Calculated properties

r²SCAN+D4 predicts that POIBr2 in Pnma has a net moment of 0.00 μB/atom. HSEsol predicts that lead bromide in P-62m has a volume of 28.4 Å³/atom. Experimentally, PbBr2 (Pnma) has a volume of 30.32 Å³/atom (diffraction). HSE06 gives lithium aluminate in P6_3mc a calculated least direct gap of 8.44 eV. r2SCAN predicts that BaCa2As2 in P-3m1 has a density of 3.70 g/cm³, an energy above competing phases of -54 meV/atom and a cohesive energy of 3.81 eV/atom. r2SCAN gives KLaTiReO6 in C2/m a volume of 12.3 Å³/atom. r2SCAN predicts that NbTeSCl2 in Cm has a calculated excess of a free layer's least direct gap over its band gap of 0.00 eV, a depth of a free layer's highest filled level below the vacuum's of 5.47 eV, a step in the vacuum level across a free layer of 0.73 eV, a calculated excess of a free layer's band gap over the crystal's of 0.22 eV and a net moment of a free layer of 0 μB per nm². r2SCAN predicts that LiNbO3-type lithium osmate has a lead of parallel spins over the best other order of -228.8 meV per magnetic atom. r²SCAN+rVV10 gives NiVTe2 in Pmna a volume of 21.9 Å³/atom. PBE gives NbVNi in Cmcm an energy of formation of -0.16 eV/atom. r²SCAN+rVV10 gives TaMoSe4 in Pm a density of 7.69 g/cm³ and a states at Fermi level of 0.05 per eV per atom. r2SCAN gives WMoO6 in P4mm a calculated band gap of 0.48 eV. HSE06 predicts that YBiV2O8 in I-4 has a calculated band gap of 3.66 eV. When Bi0.5Y0.5VO4 (alloy, I41/amd) is measured, the band gap is 2.7 eV (diffuse reflectance onset). PBEsol gives ThOs2Be2 in I4/mmm a volume of 15.5 Å³/atom. PBE gives Ca2BN2Br in R-3m an energy of formation of -1.43 eV/atom. HSE06 predicts that CsRb2Bi in Fm-3m has a calculated band gap of 0.93 eV. r²SCAN+rVV10 gives Li3Mn2BeP3 in Cm a net moment of 0.00 μB/atom.